Calculated properties

We ran PBEsol on Al4As3Sb [P3m1] and found that its cell volume per atom is 24.4 Å3/atom. When AlInYN₃ [P-3m1] (P-3m1 order with 33% unlike pairs) is calculated with PET-OMAD-S (machine-learned potential), the S-wave velocity of the polycrystalline material is 3.728 km/s and the Debye temperature from elastic constants is 545.5 K. We ran PBEsol on Al₈Cu₂PtRu [C2] (+1% biaxial strain in the (001) plane, other dimensions held) and found that its average DOS within approximately ±0.4 eV of the Fermi level is 0.459 states/eV per atom. When Al3AsSb2 [P3m1] (-1.5% biaxial strain in the (11-20) plane) is calculated with r²SCAN (remark: doubtful: it includes the strain energy of another functional's geometry), the strain energy is -0.706 meV/atom. When WSiC₂ [P6₃mc] is calculated with LDA, the lowest zone-centre optic mode frequency (negative when imaginary) is 59.02 cm⁻¹. When YTaO₄ (yttrium tantalate) [I-4m2] is calculated with AM05, the calculated lowest direct bandgap is 3.047 eV. In experiments on YTaO4 (C2/c), the band gap is 5.0 eV (transmittance). When Ge₅S₂Se₃ [R-3m] is calculated with PBE, the cell volume per atom is 21.6 Å3/atom. When NaLaTi2O6 [Amm2] is calculated with PBEsol, the longest Na–X distance (X = first-shell neighbor) is 2.848 Å. We ran PBEsol on HgCd₂MgTe₄ [Pm] (-0.75% uniaxial strain along [010]) and found that its electron effective mass is 0.06 mₑ. When Al₄GaInN₆ [P3m1] (-0.75% biaxial strain in the (0001) plane) is calculated with PET-OMat-S (machine-learned potential), the cell volume per atom is 11.5 Å3/atom. We ran HSE06 on PbSiC₂ [P-4m2] and found that its calculated lowest direct bandgap is 1.840 eV. When face-centered cubic aluminum (-2.4% biaxial strain in the (110) plane) is calculated with LDA, the total DOS at the Fermi energy is 0.403 states/eV per atom and the mean carrier speed at the Fermi energy is 14.78 10⁵ m/s. We ran PBE on NbVSe₄ [Cmmm] (-1% biaxial strain in the (001) plane) and found that its average DOS within approximately ±0.2 eV of the Fermi level is 0.722 states/eV per atom, its degree of spin polarisation around E_F is 18.61 % and its max. atomic spin moment m_s is 0.617 Bohr magnetons. When Mo₂WTa₂ [Fmmm] (+3% biaxial strain in the (001) plane) is calculated with PBE, the average DOS within approximately ±0.2 eV of the Fermi level is 0.562 states/eV per atom. When corundum-type gallium(III) oxide (+1.5% uniaxial strain along [1-100]) is calculated with LDA (remark: doubtful), the orientationally averaged effective hole mass (harmonic average) is 1.391 mₑ. We ran rev-vdW-DF2 on ReSnTe₄ [P2/m] and found that its cell volume per atom is 28.1 Å3/atom. When TiFe₂PbO₆ [R3] is calculated with PBE, the calculated energy band gap is 0.87 eV. We ran PBE on SnSi3 [P-4m2] and found that its calculated lowest direct bandgap is 0.496 eV. We ran SevenNet-0 (machine-learned potential) on Zn₃MgS₄ [Pmm2] (+3% biaxial strain in the (001) plane) and found that its strain energy is 8.818 meV/atom and its mean in-plane stress σ_∥ (positive = tensile) is 2.200 GPa. When InGaCu₂O₄ [P-3m1] is calculated with MACE-MPA-0 (machine-learned potential), the compression modulus is 129 GPa. We ran PBE on Ta3VO10 [Pm] (-3% uniaxial strain along [010], other dimensions held) (remark: doubtful: the cells may differ in a second way, such as a distortion that only some of them made, so their differences needn't come from the stated change) and found that its calculated lowest direct bandgap is 1.668 eV. We ran r²SCAN on SnTiPb₂O₆ [I4mm] and found that its calculated energy band gap is 2.57 eV. We ran r²SCAN on FeIr3Ni2Si3 [P3m1] and found that its cell volume per atom is 13.8 Å3/atom. We ran PBEsol on rock-salt cerium monoxide and found that its cell length a is 4.914 Å, its crystallographic density D_x is 8.740 g cm⁻³, its nearest-neighbor distance averaged over all atoms is 2.457 Å, its minimum first-shell distance around O is 2.457 Å and its longest O–X distance (X = first-shell neighbor) is 2.457 Å. In the lab, it shows a = 5.089 Å (powder) and a density of 7.9 g/cm³. When TiTa₃C₄ [Cmmm] is calculated with LAK, the cell volume per atom is 11.1 Å3/atom. We ran r²SCAN on BiCd₄YO₄ [P4/mmm] and found that its cell volume per atom is 18.3 Å3/atom. When InGaScAlSe6 [R3] is calculated with SevenNet-0 (machine-learned potential), the ΔH_f is -0.79 eV/atom. When VSi₂ (vanadium disilicide) [Fddd] is calculated with r²SCAN, the average DOS within approximately ±0.2 eV of the Fermi level is 0.439 states/eV per atom. We ran PBE+U+D4 on CuAuRb₂O₂ [C2/m] (remark: doubtful) and found that its electron effective mass is 1.02 mₑ. We ran HSE03 on CdBi₂S₄ [I-42d] and found that its calculated lowest direct bandgap is 1.740 eV. When GaAuBa₂O₄ [P4/mmm] is calculated with PBE+D4, the calculated energy band gap is 0.00 eV. We ran PBE+D3(BJ) on NbW3Se8 [Pmm2] (+1.2% uniaxial strain along [100]) and found that its average DOS within approximately ±0.4 eV of the Fermi level is 0.262 states/eV per atom, its strain energy is 1.473 meV/atom and its uniaxial tensile stress (negative in compression) is 2.025 GPa.